Calculated properties

CdSe (cadmium(II) selenide) in R-3m, no. 166 by DFT (PBEsol) => calculated smallest direct gap 0.734 eV [observed: CdSe (P63mc): band gap = 1.8 eV (0 K)]
BiMnKCl6 in P312, no. 149, FM by HSE06 hybrid DFT => magnetization M 0.56 μB/atom
CaCoNiSi2 in I-4m2 by DFT-LDA => compression modulus 127 GPa
theta-CuAl2 by DFT (PBEsol) => mean atomic volume 14.5 Å³ per atom [observed: volume = 14.96 Å³/atom (diffraction)]
ZrTiSe2Te2 in P3m1, at 4.5 GPa by HSE06+D3(BJ) => average DOS within approximately ±0.2 eV of the Fermi level 0.183 states/eV per atom
Cu4Lu3YC4 in Amm2, no. 38 by DFT (PBEsol) => calculated VBM–CBM gap 0.00 eV
ThZrTiO6 in Cm by r2SCAN meta-GGA => mean atomic volume 13.8 Å³ per atom
1T-Nb2CS2, at a pressure of 1.5 GPa by r²SCAN+D3(BJ) => average DOS within approximately ±0.2 eV of the Fermi level 0.281 states/eV per atom
CdInAsS in R3m by DFT (PBEsol) (remark: without LO-TO splitting) => highest optical phonon frequency at Γ 270 cm⁻¹
AuAlB4 in P6/mmm, no. 191, at a pressure of 12 GPa by r2SCAN meta-GGA => mean atomic volume 9.0 Å³ per atom
Pd2Pt5Cd in I4/mmm, no. 139 by r2SCAN meta-GGA => mass per unit volume 17.37 g cm⁻³, average nearest-neighbor distance 2.763 Å, length of lattice vector a 3.957 Å, cell length c 15.88 Å, mean bond length between the Cd site and its 12 nearest neighbours 2.815 Å
Lu2Ge2O5 in P-3m1, no. 164, at the lattice parameters of Sc2Ge2O5 by rev-vdW-DF2 (remark: doubtful) => hole eff. mass (directional harmonic avg.) 1.340 m_0